- LiCuIn$_{2}$Te$_{4}$ [I-4, tetragonal], (001) plane strained biaxially by +1%: optB88-vdW mean electron effective mass 0.09 m_e
- La$_{2}$ScAlO$_{6}$ [P4/mmm, tetragonal]: MACE-MPA-0 (machine-learned potential) lowest optical phonon at the zone centre (negative if imaginary) -94.70 cm⁻¹
- Pd$_{2}$As [Cmc2$_{1}$, orthorhombic], (001) plane strained biaxially by +1.5%: DFT-PBE volume 16.2 Å³/atom; vs expt.: unstrained Pd2As (Cmc21): volume 14.98 Å³/atom (diffraction)
- Ge5Si3 [P3m1]: DFT-r2SCAN volume 21.7 Å³/atom
- cubic nickel monoxide, (001) plane strained biaxially by +0.75%: TPSS (remark: not the ground state) net magnetic moment 0.98 μB/atom
- TiMoCN [Cm, monoclinic]: DFT-PBE density of states within about 0.4 eV of the Fermi level 0.393 states/eV per atom
- Gd$_{3}$CoAu$_{2}$Cu$_{3}$ [R-3, rhombohedral]: PBE+U formation energy -0.30 eV/atom
- ordered Sn$_{0.375}$Ge$_{0.625}$ [P-43m, cubic]: DFT-PBEsol shear modulus (Hill average) 33.69 GPa, Young's modulus (Hill average) 84.22 GPa, elastic constant C11 88.49 GPa, elastic constant C12 39.93 GPa, elastic constant C44 41.95 GPa, Poisson's ratio (Hill average) 0.250
- Co$_{2}$NBr [P3m1, trigonal]: PET-OMat-S (machine-learned potential) shear modulus (Hill average) 28.02 GPa, Young's modulus (Hill average) 70.71 GPa, elastic constant C11 133.9 GPa, elastic constant C12 75.00 GPa, elastic constant C13 15.62 GPa, elastic constant C33 49.28 GPa
- Ti$_{3}$SSe$_{5}$ [P3m1, trigonal]: r2SCAN+rVV10 density of states within about 0.2 eV of the Fermi level 0.232 states/eV per atom
- LiNiAl2 [Fm-3m]: DFT-r2SCAN density of states within about 0.2 eV of the Fermi level 0.241 states/eV per atom, mean Fermi velocity 9.644 10⁵ m/s
- Ti$_{6}$NbN$_{7}$ [R-3m, rhombohedral]: DFT-PBE elastic constant C33 485.4 GPa, elastic constant C44 204.3 GPa